Simulation summary

3R-GaSe by rev-vdW-DF2 -> atomic volume 24.9 Å³/atom; vs lab value: GaSe (P63/mmc): volume 24.24 Å³/atom (diffraction)